In experiments on RhAl (Pm-3m), the formation enthalpy is -212.7 kJ/mol (powder, direct synthesis calorimetry). According to DFT-PBEsol, B2 RhAl has an enthalpy of formation of -1.09 eV atom⁻¹.

According to PET-OMat-S (machine-learned potential), La2Pt2Zn in C2/m has a mean atomic volume of 23.1 Å³/atom.

At the DFT-HSE06 level, CaGaGeH in P3m1 shows an enthalpy of formation of -0.47 eV atom⁻¹.

At the DFT-r2SCAN level, Cd2ZnHgTe4 in Pm shows a conduction-band effective mass of 0.07 m_e.